At the PET-OMat-S (machine-learned potential) level, fluorite-type AuGa2 shows a VRH shear modulus G of 18.34 GPa, an E_Hill of 51.19 GPa, a second-order elastic constant C11 of 95.48 GPa, a second-order elastic constant C12 of 75.13 GPa, a second-order elastic constant C44 of 27.18 GPa and a Poisson's ratio (Hill) of 0.396. At the MACE-MPA-0 (machine-learned potential) level, cubic MgAuAl in F-43m shows a VRH shear modulus G of 23.59 GPa, an E_Hill of 63.25 GPa, a second-order elastic constant C11 of 97.00 GPa, a second-order elastic constant C12 of 50.82 GPa, a second-order elastic constant C44 of 23.92 GPa and a Poisson's ratio (Hill) of 0.341. According to MACE-MPA-0 (machine-learned potential), tetragonal Mg2CoZnO4 in P4mm (remark: not the ground state) has a VRH shear modulus G of 76.18 GPa, an E_Hill of 196.2 GPa, a second-order elastic constant C11 of 279.7 GPa, a second-order elastic constant C12 of 79.30 GPa, a second-order elastic constant C13 of 116.0 GPa and a second-order elastic constant C33 of 207.2 GPa. According to MACE-MPA-0 (machine-learned potential), trigonal FeCo5Pd2 in P3m1 has a VRH shear modulus G of 64.45 GPa, an E_Hill of 171.8 GPa, a second-order elastic constant C11 of 282.0 GPa, a second-order elastic constant C12 of 141.3 GPa, a second-order elastic constant C13 of 102.4 GPa and a second-order elastic constant C33 of 291.6 GPa. According to MACE-MPA-0 (machine-learned potential), tetragonal ordered Ba0.5Sr0.5NbO3 in P4/mmm has a VRH shear modulus G of 72.53 GPa, an E_Hill of 189.4 GPa, a second-order elastic constant C11 of 310.0 GPa, a second-order elastic constant C12 of 90.99 GPa, a second-order elastic constant C13 of 88.87 GPa and a second-order elastic constant C33 of 307.8 GPa. According to MACE-MPA-0 (machine-learned potential), HfCoSi in F-43m has a VRH shear modulus G of 72.19 GPa, an E_Hill of 191.7 GPa, a second-order elastic constant C11 of 291.4 GPa, a second-order elastic constant C12 of 132.5 GPa, a second-order elastic constant C44 of 67.72 GPa and a Poisson's ratio (Hill) of 0.328. According to SevenNet-0 (machine-learned potential), trigonal Hg6Se5Te in P3m1 (cell parameters taken from Cd6Se5Te) has a VRH shear modulus G of 6.49 GPa, an E_Hill of 18.60 GPa, a second-order elastic constant C11 of 53.92 GPa, a second-order elastic constant C12 of 44.27 GPa, a second-order elastic constant C13 of 38.65 GPa and a second-order elastic constant C33 of 65.09 GPa. According to SevenNet-0 (machine-learned potential), tetragonal HfSnSi2O8 in I-4m2 has a VRH shear modulus G of 91.30 GPa, an E_Hill of 238.1 GPa, a second-order elastic constant C11 of 359.3 GPa, a second-order elastic constant C12 of 64.86 GPa, a second-order elastic constant C13 of 142.2 GPa and a second-order elastic constant C33 of 438.0 GPa. According to PET-OMat-S (machine-learned potential), tetragonal ordered CuGa0.5Al0.5Te2 in I-4 has a VRH shear modulus G of 22.67 GPa, an E_Hill of 58.86 GPa, a second-order elastic constant C11 of 67.63 GPa, a second-order elastic constant C12 of 39.18 GPa, a second-order elastic constant C13 of 39.29 GPa and a second-order elastic constant C33 of 67.52 GPa. According to GFN1-xTB (tight binding), monoclinic Ga6P4SbAs in Pm has a VRH shear modulus G of 33.89 GPa and an E_Hill of 86.55 GPa. When MgTiO3 (R-3) is measured, the Debye temperature is 687 K (from elastic constants, from the density and sound velocities measured by Liebermann). When MgTiO3 (ilmenite structure, R-3) is measured, the longitudinal speed of sound is 8.38 km/s (polycrystal) and the transverse speed of sound is 4.49 km/s (polycrystal). At the SevenNet-0 (machine-learned potential) level, MgTiO3 in C2/c shows a VRH shear modulus G of 49.06 GPa, an E_Hill of 127.3 GPa, a Poisson's ratio (Hill) of 0.297, a polycrystalline longitudinal sound velocity of 7.125 km/s, a transverse elastic wave velocity in the polycrystal of 3.825 km/s and a Debye characteristic temperature from elastic data of 557.0 K. According to MACE-MPA-0 (machine-learned potential), monoclinic TiTaAl2 in C2/m has a VRH shear modulus G of 66.87 GPa, an E_Hill of 175.1 GPa, a Poisson's ratio (Hill) of 0.309, a polycrystalline longitudinal sound velocity of 5.800 km/s, a transverse elastic wave velocity in the polycrystal of 3.049 km/s and a Debye characteristic temperature from elastic data of 400.2 K. At the GFN1-xTB (tight binding) level, orthorhombic ordered Ga0.5Al0.5As in Pmn2_1 shows a VRH shear modulus G of 28.99 GPa, an E_Hill of 75.23 GPa, a Poisson's ratio (Hill) of 0.297, an empirically estimated Vickers hardness of 4.378 GPa, a polycrystalline longitudinal sound velocity of 4.734 km/s and a transverse elastic wave velocity in the polycrystal of 2.542 km/s. According to vdW-DF-cx, CdCl2-type nickel dichloride has a VRH shear modulus G of 17.05 GPa, an E_Hill of 43.07 GPa, a second-order elastic constant C11 of 99.01 GPa, a second-order elastic constant C12 of 29.99 GPa, a second-order elastic constant C13 of 10.85 GPa and a second-order elastic constant C33 of 28.18 GPa. According to PBE+D3(BJ), HfSe2 in Pa-3 has a VRH shear modulus G of 32.43 GPa and an E − E_1T of 292.3 meV atom⁻¹. According to PET-MAD-S 1.6 (machine-learned potential), Si3C2Ge in I-4m2 has a VRH shear modulus G of 98.10 GPa, an E_Hill of 240.4 GPa, a second-order elastic constant C11 of 235.3 GPa, a second-order elastic constant C12 of 68.83 GPa, a second-order elastic constant C13 of 107.2 GPa and a second-order elastic constant C33 of 298.3 GPa. According to PET-OMat-S (machine-learned potential), rhombohedral PdHfO3 in R-3 has a VRH shear modulus G of 46.65 GPa, an E_Hill of 126.3 GPa, a second-order elastic constant C11 of 237.3 GPa, a second-order elastic constant C12 of 152.4 GPa, a second-order elastic constant C13 of 98.94 GPa and a second-order elastic constant C33 of 167.7 GPa. At the MACE-MPA-0 (machine-learned potential) level, tetragonal LaTiO2Se in P4/mmm shows a VRH shear modulus G of 38.62 GPa, an E_Hill of 105.8 GPa, a second-order elastic constant C11 of 248.1 GPa, a second-order elastic constant C12 of 164.2 GPa, a second-order elastic constant C13 of 48.52 GPa and a second-order elastic constant C33 of 228.2 GPa. At the PET-OMat-S (machine-learned potential) level, orthorhombic PtNi2GaAl2 in Cmmm shows a VRH shear modulus G of 44.08 GPa and an E_Hill of 121.2 GPa. At the PET-OMat-S (machine-learned potential) level, trigonal CrTiNbN3 in P3m1 shows a VRH shear modulus G of 124.7 GPa, an E_Hill of 322.9 GPa, a second-order elastic constant C11 of 437.7 GPa, a second-order elastic constant C12 of 195.1 GPa, a second-order elastic constant C13 of 189.1 GPa and a second-order elastic constant C33 of 352.8 GPa. At the GGA-PBEsol level, CuPt-ordered In2PAs in R3m shows a VRH shear modulus G of 28.60 GPa, an E_Hill of 73.99 GPa, a second-order elastic constant C11 of 104.2 GPa, a second-order elastic constant C12 of 41.93 GPa, a second-order elastic constant C13 of 33.48 GPa and a second-order elastic constant C33 of 111.0 GPa. In the lab, As (R-3m) shows a Young's modulus of 39 GPa. According to PET-OMat-S (machine-learned potential), cubic arsenic (As) in Pm-3m has a VRH shear modulus G of 31.91 GPa, an E_Hill of 84.24 GPa, a second-order elastic constant C11 of 174.9 GPa, a second-order elastic constant C12 of 29.63 GPa, a second-order elastic constant C44 of 17.03 GPa and a Poisson's ratio (Hill) of 0.320. At the EAM (force field) level, monoclinic W3Ta in P2/m shows a VRH shear modulus G of 130.5 GPa, an E_Hill of 338.5 GPa, a Poisson's ratio (Hill) of 0.297, a polycrystalline longitudinal sound velocity of 4.920 km/s, a transverse elastic wave velocity in the polycrystal of 2.644 km/s and a Debye characteristic temperature from elastic data of 346.7 K. At the PET-OMAD-S (machine-learned potential) level, Heusler AlTaRu2 in Fm-3m shows a VRH shear modulus G of 133.0 GPa, an E_Hill of 336.2 GPa, a second-order elastic constant C11 of 416.9 GPa, a second-order elastic constant C12 of 147.1 GPa, a second-order elastic constant C44 of 131.8 GPa and a Poisson's ratio (Hill) of 0.264. According to GGA-PBE, tetragonal ordered Si0.5Ge0.5O2 in I-4m2 has a VRH shear modulus G of 109.9 GPa, an E_Hill of 278.8 GPa, a second-order elastic constant C11 of 373.3 GPa, a second-order elastic constant C12 of 103.3 GPa and a second-order elastic constant C13 of 138.9 GPa. As measured, AlScO3 (perovskite, Pnma) has a shear modulus of 140 GPa (isotropic aggregate value). According to MACE-MPA-0 (machine-learned potential), monoclinic AlScO3 in C2/m has a VRH shear modulus G of 80.97 GPa and an E_Hill of 207.9 GPa. At the PET-OMat-S (machine-learned potential) level, trirutile zinc tantalate shows a VRH shear modulus G of 80.31 GPa, an E_Hill of 210.1 GPa, a second-order elastic constant C11 of 240.3 GPa, a second-order elastic constant C12 of 144.6 GPa, a second-order elastic constant C13 of 135.9 GPa and a second-order elastic constant C33 of 344.0 GPa. According to MEAM (force field), cubic Mn3Fe5 in Im-3m has a VRH shear modulus G of 77.89 GPa, an E_Hill of 201.0 GPa, a second-order elastic constant C11 of 221.2 GPa, a second-order elastic constant C12 of 129.2 GPa and a second-order elastic constant C44 of 110.9 GPa. At the PET-OMat-S (machine-learned potential) level, rhombohedral MnTi2HfO6 in R3 shows a VRH shear modulus G of 64.41 GPa, an E_Hill of 171.8 GPa, a second-order elastic constant C11 of 274.6 GPa, a second-order elastic constant C12 of 148.9 GPa, a second-order elastic constant C13 of 119.1 GPa and a second-order elastic constant C33 of 237.2 GPa. At the SevenNet-l3i5+D3(BJ) (machine-learned potential) level, Mg4HgO5 in Immm shows a VRH shear modulus G of 67.38 GPa, an E_Hill of 176.8 GPa, a Poisson's ratio (Hill) of 0.312, a polycrystalline longitudinal sound velocity of 6.464 km/s, a transverse elastic wave velocity in the polycrystal of 3.381 km/s and a Debye characteristic temperature from elastic data of 511.9 K. At the PET-OMAD-S (machine-learned potential) level, Ag3Cu3SnSb in Pmm2 shows a VRH shear modulus G of 30.46 GPa and an E_Hill of 82.90 GPa. At the PET-OMat-S (machine-learned potential) level, MoSi2C3 in P63mc shows a VRH shear modulus G of 95.70 GPa, an E_Hill of 248.2 GPa, a second-order elastic constant C11 of 351.3 GPa, a second-order elastic constant C12 of 144.7 GPa, a second-order elastic constant C13 of 102.2 GPa and a second-order elastic constant C33 of 431.5 GPa.